tetragonal tungsten bronze K<sub>0.6</sub>Li<sub>0.4</sub>NbO<sub>3</sub> (P4/mbm), (110)-plane biaxial strain: +3%, cell clamped out of plane | r²SCAN | electron band mass 0.55 m₀
Pt<sub>3</sub>Tl<sub>2</sub>SeS (R3m) | r²SCAN (remark: doubtful: it relaxed to a cell whose proportions differ from the given one's by over 8%; without LO-TO splitting) | highest Γ-point phonon frequency 335 cm-1
Hf<sub>2</sub>CN<sub>4</sub> (P-3m1), +2% equibiaxial strain in (0001) | HSE06 | ε<sub>⊥</sub> (normal to the (0001) plane) -1.294 %
CaMg<sub>2</sub>S<sub>3</sub> (C2/c) | r²SCAN | V/N 19.5 Å^3/atom
Ta<sub>2</sub>Sn (I4/mmm) | PBEsol+SOC | DOS near E<sub>F</sub> (about ±0.2 eV) 0.451 states/eV per atom | ⟨v<sub>F</sub>⟩ 4.624 10⁵ m/s
MgCdS2 (P3m1), +2% biaxial strain in the (10-10) plane | GLLB-SC | directional harmonic mean hole mass ⟨1/m<sub>h</sub>*⟩⁻¹ 0.659 m₀
Ti2Nb2C3 (R-3m) | PET-OMat-S (machine-learned potential) | arithmetic mean of the Voigt and Reuss shear moduli 91.26 GPa | modulus of elasticity (Hill average) 239.0 GPa | C<sub>11</sub> 383.2 GPa | C<sub>12</sub> 126.6 GPa | C<sub>13</sub> 123.3 GPa | C<sub>33</sub> 366.2 GPa
LiRhSi<sub>2</sub>O<sub>6</sub> (R3) | PBEsol | V/N 8.4 Å^3/atom
W<sub>2</sub>CoPtNi<sub>2</sub> (P4mm) | r²SCAN | net magnetization 0.36 μB per atom
Zr<sub>4</sub>AuIn<sub>3</sub> (P4/mmm) | HSE06 | ΔE<sub>f</sub> -0.44 eV atom⁻¹
BiOI, isolated sheet, +2.25% in-plane biaxial strain | r²SCAN | directional harmonic mean hole mass ⟨1/m<sub>h</sub>*⟩⁻¹ 0.552 m₀ | energy relative to the unstrained structure 9.430 meV per atom | mean normal membrane stress (tension positive) 2.566 N/m
C<sub>3</sub>H<sub>5</sub>N<sub>5</sub> (P2<sub>1</sub>/c), 2 GPa | DD-RSH-CAM | calculated smallest valence-to-conduction band gap at the same k-point 6.799 eV
Ag<sub>5</sub>PdAl (P1), 4 GPa | r²SCAN | DOS near E<sub>F</sub> (about ±0.2 eV) 0.289 states/eV per atom
VSiC2 (R3m) | LDA (remark: doubtful: it includes the strain energy of another functional's geometry) | ΔE<sub>f</sub> 0.11 eV atom⁻¹
Fe<sub>2</sub>Pd<sub>3</sub>Ni<sub>3</sub> (Pmmm), (001)-plane biaxial strain: -3%, cell clamped out of plane | mBEEF | DOS near E<sub>F</sub> (about ±0.2 eV) 0.577 states/eV per atom | spin polarisation near the Fermi level -55.58 % | highest spin magnetic moment among all atomic sites 3.280 μB
CeFeO<sub>3</sub> (R-3c) | MACE-MPA-0 (machine-learned potential) | C<sub>11</sub> 123.4 GPa | C<sub>12</sub> 212.9 GPa | C<sub>13</sub> 80.27 GPa | C<sub>33</sub> 155.4 GPa | C<sub>44</sub> 25.54 GPa
hexagonal YSi<sub>2</sub>, applied [1-100]–[11-20] shear of +2.25% | AM05 | DOS near E<sub>F</sub> (about ±0.2 eV) 0.578 states/eV per atom | ⟨v<sub>F</sub>⟩ 6.899 10⁵ m/s
C<sub>2</sub>N<sub>2</sub> (Pbca), 2 GPa | HSE06+D3 | maximum first-shell bond length around nitrogen 1.152 angstrom | relative change in volume ΔV/V<sub>0</sub> -16.68 %
Sr<sub>2</sub>MnO<sub>3</sub> (C2/c) | PBEsol (remark: not the ground state) | V/N 15.2 Å^3/atom
ordered In<sub>0.5</sub>Ga<sub>0.375</sub>Al<sub>0.125</sub>Sb (P-4m2) | r²SCAN | median of the energy distribution of optical transitions 3.296 eV
Sr2PtNiO6 (R-3) | r²SCAN | V/N 11.8 Å^3/atom
V3Zn2 (I4/mmm), +1% uniaxial strain along [110] | r²SCAN | calculated bandgap energy 0.00 eV
Sn<sub>2</sub>CdS<sub>3</sub> (Cmmm), Amm2 ordering | HSE06 | calculated bandgap energy 0.00 eV
ZnMoO4 (I41/a) | WC (remark: doubtful: it includes the strain energy of another functional's geometry) | ΔE<sub>f</sub> -1.74 eV atom⁻¹ [observed: ZnMoO4 (P-1): formation enthalpy -1139.7 kJ/mol]
HfO2 (Pbca) | TPSS | ΔE<sub>f</sub> -3.57 eV atom⁻¹ [observed: HfO2 (monoclinic, P21/c): formation enthalpy -1117.6 kJ/mol, or -3.861 eV/atom (298 K, combustion calorimetry)]
Sn<sub>3</sub>Zr<sub>2</sub>SSe<sub>9</sub> (P3m1), -1.5% axial strain in the [11-20] direction | r2SCAN+D3(BJ) | energy relative to the unstrained structure 2.062 meV per atom | uniaxial stress (tension positive) -1.708 GPa
ordered Sn<sub>0.5</sub>Ge<sub>0.5</sub>O (Pc) | DD-RSH-CAM | absorption edge at α = 10 μm⁻¹ 3.927 eV | spectral reflectance at 589 nm 17.54 % | real part of the complex refractive index at 589 nm 2.441 | extinction coefficient at 589 nm 0.000 | real part of the complex refractive index at 193 nm 1.737 | extinction coefficient at 193 nm 1.218
ordered CdS<sub>0.25</sub>Se<sub>0.25</sub>Te<sub>0.5</sub> (C2/m) | PBEsol | calculated bandgap energy 0.00 eV
MnP-type PdSn | r²SCAN | maximum first-shell bond length around tin 2.820 angstrom
NiMnO2F2 (Cmmm) | HSE06 (remark: not the ground state) | highest spin magnetic moment among all atomic sites 3.429 μB
Au<sub>3</sub>Cu (I4/mmm) | r²SCAN | V/N 16.2 Å^3/atom [observed: Au3Cu (Pm-3m): volume 17.07 Å³/atom (diffraction)]
AgGaSe<sub>2</sub>O<sub>8</sub> (C2/m), +1.2% axial strain in the [001] direction | PBEsol | electron band mass 0.41 m₀